At the PBEsol level, Rh10SiGe5 [Pm, no. 6] shows an atomic volume of 13.7 Å3/atom.

At the SevenNet-0 (machine-learned potential) level, Cu2SnTe2S [Cc, no. 9] shows an atomic volume of 26.2 Å3/atom.

At the PET-OMat-S+D3(BJ) (machine-learned potential) level, Ag2HgGeTeSSe2 [P1, no. 1] shows an atomic volume of 26.3 Å3/atom.

At the r2SCAN level, Cr8Sn [I4/mmm, no. 139] shows an atomic volume of 12.3 Å3/atom.

At the r2SCAN level, Cr2ZnC [R-3m, no. 166] shows an atomic volume of 11.0 Å3/atom.

At the PBEsol level, Hf2ZrCo3 [P4/mmm, no. 123] shows an atomic volume of 15.2 Å3/atom.

At the r2SCAN level, Cu2Ta3NbSb6 [Fmm2, no. 42] shows an atomic volume of 19.7 Å3/atom.

At the MACE-MPA-0 (machine-learned potential) level, Co5Ni4CuAg2 [Cm, no. 8] shows an atomic volume of 12.3 Å3/atom.

According to PET-MAD-S 1.6 (machine-learned potential), SrCaSn6 [R-3m] has an atomic volume of 28.5 Å3/atom.

At the r2SCAN level, Hf2V2SiGe [Cmcm] shows an atomic volume of 16.1 Å3/atom.

According to PBEsol, V2WFe [Fm-3m, no. 225] has an atomic volume of 12.8 Å3/atom.

According to MS-B86bl, KTlLiRhF6 [F-43m] has an atomic volume of 14.6 Å3/atom.

At the PBEsol+D3 level, Mg2Ge2PSbAs2 [C2, no. 5] shows an atomic volume of 25.3 Å3/atom.

According to optB88-vdW, RbTlIn2I4 [P2/m, no. 10] has an atomic volume of 45.0 Å3/atom.

At the r2SCAN level, ferruccite (NaBF4) shows an atomic volume of 11.4 Å3/atom. Experiment gives it a volume of 12.11 Å³/atom (diffraction).

At the r2SCAN level, ScMnPb [P4/nmm, no. 129] shows an atomic volume of 21.9 Å3/atom.

According to r2SCAN, M-DyNbO4 has an atomic volume of 12.4 Å3/atom.

At the SevenNet-0 (machine-learned potential) level, Ti4NiPt3Ge4 [P-43m, no. 215] shows an atomic volume of 17.3 Å3/atom.

At the HSE06 level, In2Ga2P3As [Cm, no. 8] shows an atomic volume of 23.7 Å3/atom.

According to r2SCAN, PdPt3Se8 [R-3, no. 148] has an atomic volume of 19.8 Å3/atom.

At the PET-OMat-S (machine-learned potential) level, Co7Cu2Ag [Amm2, no. 38] shows an atomic volume of 11.8 Å3/atom.

At the MACE-MPA-0 (machine-learned potential) level, Ba2Sr4Te5S [P-1, no. 2] shows an atomic volume of 38.4 Å3/atom.

According to PET-OMat-S (machine-learned potential), Hf2Nb4C3 [C2/m, no. 12] has an atomic volume of 14.9 Å3/atom.

According to PBEsol, NaLiBe2P2 [P-3m1, no. 164] has an atomic volume of 15.1 Å3/atom.